PBEsol gives ordered NiGe0.25Si0.75 (space group R3) (biaxially strained by +2.4% in the (0001) plane) a volume of 11.8 Å³/atom.
PBE predicts that NbSi5C3Ge3 (space group P3m1) has a volume of 14.9 Å³/atom.
r2SCAN gives antiperovskite Sc3BPb a volume of 20.4 Å³/atom. Experimentally, it has a volume of 19.75 Å³/atom (diffraction).
PET-OMAD-S (machine-learned potential) gives NbAlSr2O6 (space group P4/mmm) (ε_[100] = -0.75%, uniaxial) a volume of 11.9 Å³/atom.
PBEsol gives Mg6SeTe5 (space group P-3m1) a volume of 24.8 Å³/atom.
r2SCAN gives ordered In0.75Ga0.25As (space group R3m) (biaxially strained by +1.6% in the (0001) plane) a volume of 27.7 Å³/atom.
SevenNet-l3i5 (machine-learned potential) predicts that PbTiBa2O6 (space group Fm-3m) has a volume of 14.7 Å³/atom.
PBE predicts that Ti2LaKO6 (space group I-42m) (biaxially strained by -0.8% in the (001) plane) has a volume of 12.0 Å³/atom.
LDA gives ordered Sn0.25Ge0.25Si0.5O2 (space group Pm) a volume of 9.0 Å³/atom.
PET-OMat-S (machine-learned potential) predicts that Pt6GeSi2 (space group P-62m) has a volume of 15.3 Å³/atom.
PBEsol predicts that Zr2ScKO6 (space group Amm2) (under 16 GPa pressure) has a volume of 12.6 Å³/atom.
MEAM (force field) gives MnFe2Ni3 (space group P2/m) a volume of 11.6 Å³/atom.
GFN1-xTB (tight binding) predicts that ordered W0.5Mo0.5Se2 (space group P-6m2) (remark: doubtful: it relaxed to a cell whose proportions differ from the given one's by over 8%) has a volume of 19.3 Å³/atom.
PBEsol predicts that CeBaNaSbO6 (space group F-43m) (ε_[111] = -1.5%, uniaxial) has a volume of 14.7 Å³/atom.
RPBE predicts that ordered Cd0.5Hg0.5Te (space group R3m) has a volume of 38.3 Å³/atom.
MACE-MPA-0 (machine-learned potential) predicts that FeMnPdNi (space group Pmmm) has a volume of 13.2 Å³/atom.